Computed values

[hybrid DFT (HSE06)] MgLa2PtO6 in P21/c: length of lattice vector a = 5.560 Å, lattice parameter b = 5.652 Å, cell length c = 9.657 Å; vs measured: a = 5.592, b = 5.628 Å (diffraction, on the paper's own axes)
[DFT (r2SCAN)] RhCoAl2 in Fm-3m: length of lattice vector a = 5.819 Å
[DFT (PBEsol)] ordered Hf0.5Ti0.5F3 in Fm-3m, Lu atom occupying a Hf lattice site, 1 in 4: length of lattice vector a = 8.150 Å, average nearest-neighbor distance at the 6-coordinate dopant site = 2.114 Å
[DFT (PBEsol)] GeSi3 in Pm: length of lattice vector a = 6.693 Å, lattice parameter b = 3.867 Å, cell length c = 12.77 Å
[DFT (r2SCAN)] chalcopyrite cadmium tin phosphide: length of lattice vector a = 5.937 Å, cell length c = 11.58 Å; vs measured: a = 5.9, c = 11.513 Å (X-ray diffraction)
[DFT (PBEsol)] Na5NpO6 in C2/m, K atom occupying a Na lattice site (site 3 of 3), 1 in 15: length of lattice vector a = 5.924 Å, lattice parameter b = 10.10 Å, cell length c = 5.760 Å, average nearest-neighbor distance at the 6-coordinate dopant site = 2.541 Å, volumetric strain based on volume per atom = 3.424 %
[DFT (r2SCAN)] CRu3Zr in Pm-3m: length of lattice vector a = 4.072 Å
[DFT (PBEsol)] TaZn3 in P4/mmm, W substituting for Ta, 1 in 8: length of lattice vector a = 2.829 Å, cell length c = 7.238 Å, average nearest-neighbor distance at the 12-coordinate dopant site = 2.776 Å, volumetric strain based on volume per atom = -0.423 %
[DFT (r2SCAN)] Co4Hf3Si6Zr3 in Amm2, Au atom occupying a Co lattice site (site 2 of 2), 1 in 12: length of lattice vector a = 12.84 Å, lattice parameter b = 3.831 Å, cell length c = 10.00 Å, average nearest-neighbor distance at the 4-coordinate dopant site = 2.468 Å, volumetric strain based on volume per atom = 1.108 %
[DFT (r2SCAN)] As4Si3 in P-43m, Sn atom occupying an As lattice site, 1 in 16: length of lattice vector a = 5.360 Å, average nearest-neighbor distance at the 3-coordinate dopant site = 2.606 Å, volumetric strain based on volume per atom = 1.843 %
[DFT (r2SCAN)] O2ScSn in R-3m, As atom occupying a Sn lattice site, 1 in 7: length of lattice vector a = 3.197 Å, cell length c = 19.93 Å, average nearest-neighbor distance at the 2-coordinate dopant site = 2.185 Å, volumetric strain based on volume per atom = -1.098 %
[DFT (r2SCAN)] BiF2Sr2 in I4/mmm: length of lattice vector a = 4.068 Å, cell length c = 14.39 Å
[r²SCAN+D3(BJ)] TaW3S7Te in P1: length of lattice vector a = 3.255 Å, lattice parameter b = 5.625 Å, cell length c = 12.99 Å
[DFT (r2SCAN)] B6Co23 in Fm-3m, Ge atom occupying a Co lattice site (next to 3 B), 1 in 23: length of lattice vector a = 10.42 Å, average nearest-neighbor distance at the 3-coordinate dopant site = 2.226 Å, volumetric strain based on volume per atom = 1.513 %
[DFT (r2SCAN)] Al3C in R-3m, Ga atom occupying an Al lattice site (12-fold site), 1 in 21: length of lattice vector a = 3.054 Å, cell length c = 19.80 Å, average nearest-neighbor distance at the 12-coordinate dopant site = 2.970 Å, volumetric strain based on volume per atom = -0.085 %
[DFT (r2SCAN)] NaBi2 in Fd-3m, Ge substituting for Bi, 1 in 16: length of lattice vector a = 9.267 Å, average nearest-neighbor distance at the 6-coordinate dopant site = 3.115 Å, volumetric strain based on volume per atom = -2.152 %
[r²SCAN+rVV10] ordered GeS0.125Se0.875 in Cm, Bi atom occupying a Se lattice site (site 1 of 5), 1 in 14: length of lattice vector a = 9.020 Å, lattice parameter b = 7.609 Å, cell length c = 10.95 Å, average nearest-neighbor distance at the 3-coordinate dopant site = 2.772 Å, volumetric strain based on volume per atom = 0.764 %
[r²SCAN+rVV10] Pt2Se10Sn2Ti in P3m1: length of lattice vector a = 3.737 Å, cell length c = 29.05 Å
[DFT (PBEsol)] Ag3Co2CuSn2 in R-3m: length of lattice vector a = 4.395 Å, cell length c = 21.92 Å
[DFT (r2SCAN)] AuNi3Sn6 in C2/m: length of lattice vector a = 7.407 Å, lattice parameter b = 4.274 Å, cell length c = 12.77 Å, mass per unit volume = 9.083 g/cm^3, mean nearest-neighbour distance = 2.650 Å, average nearest-neighbor distance around Sn (CN = 4) = 2.689 Å
[DFT (r2SCAN)] NaO5PTe in P-1: length of lattice vector a = 5.609 Å, lattice parameter b = 6.519 Å, cell length c = 6.803 Å, mass per unit volume = 4.132 g/cm^3, mean nearest-neighbour distance = 1.723 Å, average nearest-neighbor distance around P (CN = 4) = 1.542 Å
[DFT (PBEsol)] CoFeGaNi in I-4m2: length of lattice vector a = 3.696 Å, cell length c = 6.580 Å
[hybrid DFT (HSE06)] CaO4Ru in I4_1/amd: length of lattice vector a = 7.392 Å, cell length c = 6.526 Å
[DFT (PBEsol)] L10 MnPt: length of lattice vector a = 2.746 Å, cell length c = 3.689 Å; vs measured: a = 2.827, c = 3.669 Å (diffraction)